β-Ti3Au | rVV10 | site-resolved spin magnetic moment of Ti 0.00 μ_B
skutterudite CoSb3, at the r2SCAN geometry | LC-ωPBE | calculated lowest direct bandgap 4.53 eV [measured: band gap 0.23 eV (skutterudite)]
cubic NaClO3 | r2SCAN0 | calculated lowest direct bandgap 8.84 eV
1T-PtS2 | r2SCAN-L | a 3.564 angstrom | c 5.570 angstrom [measured: a = 3.537 Å (CdI2 type)]
K2Ce(PO4)2 (No. 141), at the r2SCAN geometry | DD-r2SCANH with spin-orbit coupling | calculated energy gap 4.69 eV [measured: K2Ce(PO4)2 (P21/c): band gap 2.46 eV (optical absorption)]
B1 BaS, geometry from r2SCAN plus rVV10 nonlocal correlation | HSE06 with spin-orbit coupling | calculated lowest direct bandgap 3.16 eV [measured: smallest direct gap 3.94 eV (NaCl structure, 2 K, at X)]
Na2In2GeS6 (No. 9) | DFT-PBE | a 12.282 angstrom | length of lattice vector b 8.050 angstrom | c 12.547 angstrom [measured: a = 12.165, b = 7.821, c = 12.236 Å (single crystal, 293 K, single-crystal X-ray diffraction, on the paper's own axes)]
rutile IrO2 | r2SCAN+rVV10 | ΔHf -0.99 eV per atom [measured: formation enthalpy -0.836 eV/atom (tetragonal)]
WB4 (No. 194) | vdW-DF-cx | aggregate shear modulus 214 GPa | isotropic modulus of elasticity E 518 GPa | ν (polycrystalline) 0.211 | C11 559 GPa | C12 124 GPa | C13 105 GPa
CrBr3 (R-3) | r2SCAN+rVV10 | total magnetic moment per atom 0.75 Bohr magnetons per atom [measured: saturation moment per atom 0.75 μB (layered rhombohedral, magnetization)]
LaRh (No. 63) | r2SCAN+rVV10 | a 3.953 angstrom | length of lattice vector b 11.390 angstrom | c 4.121 angstrom
cubic SiP2 | MS2 | a 5.673 angstrom [measured: a = 5.704 Å (cubic pyrite-type, powder X-ray diffraction)]
CsYZnSe3 (No. 63) | RPBE | ΔHf -1.40 eV per atom
Bi2Fe4O9 (Pbam) | r2SCAN+U | site-resolved spin magnetic moment of Fe 3.95 μ_B | site-resolved spin magnetic moment of O 0.18 μ_B [measured: ordered moment 3.73 μB (single crystal, for Fe, 15 K, single-crystal neutron diffraction)]
monoclinic CrCl3 | vdW-DF-cx | cell volume per atom 22.4 Å^3/atom [measured: CrCl3 (P3212): volume 22.60 Å³/atom (diffraction)]
AuI (P42/ncm) | BEEF-vdW (remark: it relaxed far from the starting structure) | cell volume per atom 42.1 Å^3/atom [measured: volume 32.48 Å³/atom (diffraction)]